C7H8AgN5O3 (P-1): theory against experiment

Volume
- calculated, r²SCAN+rVV10: 9.27 Å³/atom
- measured: 10.00 Å³/atom (298 K, diffraction)